Formula, Space group, System, Functional, Remark, Result, measured
YCo₉Si₂, I4₁/amd, "Pt_Co defect (12-fold site), site fraction 1/18", PBEsol, -, substitution energy E_sub -0.73 eV, -
SrIr₂In₂, I4/mmm, -, r2SCAN, -, DOS within ~0.4 eV of EF 0.500 states/eV per atom, -
NaTaBr₆, C2/m, -, rVV10, -, bulk modulus 15 GPa, -
Cu₃Al₂Te₆, R3, -, r2SCAN, -, average volume per atom 28.2 Å3/atom, -
YHf₄Ru₅, P4/mmm, "(101) facet, film thickness 12.7 Å", PBEsol, -, surface energy 2.78 J/m^2, -
MgZn4Se4Te, Imm2, "(010) surface, 8.2 Å film", PBEsol, -, surface energy 0.39 J/m^2, -
ScMnRuSi2, I-4m2, "neutral Mn-on-Sc antisite, 25-atom cell, from the pure elements", r2SCAN+rVV10, doubtful: it includes the strain energy of another functional's geometry, defect formation enthalpy ΔHf 2.55 eV, -
digallium pentatelluride, C2/m, -, HSE06+D3(BJ), -, calculated widest band gap in the vicinity of the Fermi level 0.841 eV; calculated energy separation between the highest filled and lowest empty states 0.841 eV, "Ga2Te5 (I4/m): smallest direct gap = 1.36 eV (film, optical absorption corrected for scattering)"
La₂Ir₂Pt₂P₃, I4̄m2, -, r2SCAN, -, average volume per atom 18.3 Å3/atom, -
MgCdTe₂, Pmc2₁, "Bi_Mg defect, site fraction 1/8", SCAN+rVV10, -, total spin magnetic moment of the cell 0.995 μB; largest local magnetic moment (spin contribution) 0.334 μB, -
Nb₃Mn₈Ir, P3m1, "V_Nb⁰ defect (next to 1 Ir, 12 Mn and 3 Nb), 36-atom simulation cell, with respect to the elemental phases", PBEsol, -, defect formation enthalpy ΔHf 3.82 eV, -
Hf2Ti2N3, C2/m, "(001) surface, 15.2 Å film", optB88-vdW, doubtful: it includes the strain energy of another functional's geometry, surface energy 2.35 J/m^2, -